First-principles data

Task: estimate the an optimally tuned hybrid (PBE-based) result for wurtzite magnesium telluride (P6_3mc, hexagonal).
Answer: tuned share of exact exchange at short range 43.2 % and spread of the Wannier function that it's tuned on 2.92 Å²

Task: estimate the DFT-HSE06 result for AgHgBr3 (P2_1/m, monoclinic).
Answer: calculated band gap 2.24 eV

Q: What does DFT-r2SCAN give for CuTi6N4 (R-3m, rhombohedral) (remark: the magnetic order is undecided)?
A: The magnetic moment is 0.05 μB per atom.

Task: estimate the DFT-r2SCAN result for IrCu (P4/nmm, tetragonal).
Answer: formation energy 0.06 eV per atom

Task: estimate the optB86b-vdW result for NaNb2Te4 (P3m1, trigonal).
Answer: volume 27.0 Å³ per atom

Q: What does DFT-r2SCAN give for the (112) surface of RuIr3 (I4/mmm)?
A: The adsorption energy of H2O by r2SCAN is -0.67 eV, the adsorption energy of NH3 by r2SCAN is -1.20 eV and the adsorption energy of H2O less that of NH3 by r2SCAN is 0.539 eV.

Task: estimate the DFT-HSE06 result for bismuth orthoniobate (Cmc2_1, orthorhombic).
Answer: calculated least direct gap 3.99 eV, calculated band gap with spin-orbit coupling 3.54 eV, density 7.25 g/cm³ and energy above competing phases 27 meV/atom
Experiment gives BiNbO4 (phase not stated) a band gap of 2.6 eV and a density of 7.297 g/cm³ (from XRD lattice parameters). Experiment gives BiNbO4 (P-1) an optical gap of 3.36 eV (at an unstated temperature, by diffuse reflectance, on a polycrystal).

Q: What does RPBE give for the (10-10) surface of Zr7Pt3 (P63mc)?
A: The adsorption energy of H by RPBE is -0.81 eV.

Q: What does DFT-HSE06 give for ordered W0.5Mo0.5O3 (Amm2, orthorhombic)?
A: The calculated least direct gap is 3.00 eV, the calculated band gap with spin-orbit coupling is 2.87 eV, the density is 5.56 g/cm³ and the energy above competing phases is 3 meV/atom.

Q: What does DFT-r2SCAN give for LaAgF4 (P4/mmm, tetragonal)?
A: The magnetic moment is 0.00 μB per atom.

Task: estimate the DFT-r2SCAN result for Sc2BiTe (R-3m).
Answer: shear modulus 37 GPa and Young's modulus 94 GPa

Q: What does DFT-r2SCAN give for Ti8C3N2 (C2/m, monoclinic)?
A: The volume is 12.0 Å³ per atom.

Task: estimate the DFT-HSE06 result for YGaN2 (Pmc2_1, orthorhombic).
Answer: volume 14.4 Å³ per atom

Q: What does r2SCAN+rVV10 give for lanthanum polyphosphate (C222_1, orthorhombic)?
A: The density is 3.48 g/cm³, the energy above competing phases is -2 meV/atom and the cohesive energy is 5.88 eV/atom.
Experimentally, LaP3O9 (amorphous) has a density of 3.26 g/cm³ (melt-quenched glass).

Q: What does DFT-r2SCAN give for TiV3 (Fm-3m, cubic)?
A: The shear modulus is 52 GPa and the Young's modulus is 133 GPa.

Task: estimate the DFT-r2SCAN result for Sc2Rh3Au3 (Pmmm, orthorhombic).
Answer: formation energy -0.71 eV per atom

Task: estimate the DFT-r2SCAN result for SrLaPtAs2 (C2/m, monoclinic).
Answer: bulk modulus 68 GPa

Q: What does r2SCAN+rVV10 give for LiCuTe (F-43m)?
A: The magnetic moment is 0.00 μB per atom.

Task: estimate the r2SCAN+rVV10 result for Hg7In32MoSe24(101) surface (P1, triclinic) (remark: perhaps lowered by a distortion).
Answer: surface energy 0.45 J/m²

Q: What does DFT-r2SCAN give for Hf3Ni7(1-10) surface (P-1, triclinic) (spin-restricted)?
A: The work function is 4.29 eV.

Task: estimate the r2SCAN+rVV10 result for Zr4AsTe5(100) surface (C2/m, monoclinic).
Answer: surface energy 0.43 J/m²

Task: estimate the DFT-r2SCAN result for clinopyroxene CaCoGe2O6.
Answer: largest atomic moment 2.57 μB, magnetisation 0.00 T and lead of parallel spins over the best other order -5 meV per magnetic atom
Measurements on CaCoGe2O6 (C2/c) find an ordered moment of 3.28 μB (for Co, 1.4 K, neutron powder diffraction).

Q: What does r2SCAN+rVV10 give for CaCdSb2 (Pnma, orthorhombic)?
A: The density is 6.03 g/cm³, the energy above competing phases is 20 meV/atom, the cohesive energy is 2.89 eV/atom and the states at Fermi level is 0.04 per eV per atom.

Task: estimate the HSE06 with spin-orbit coupling where it matters, over all directions result for willemite-type zinc orthogermanate.
Answer: electron effective mass 0.33 electron masses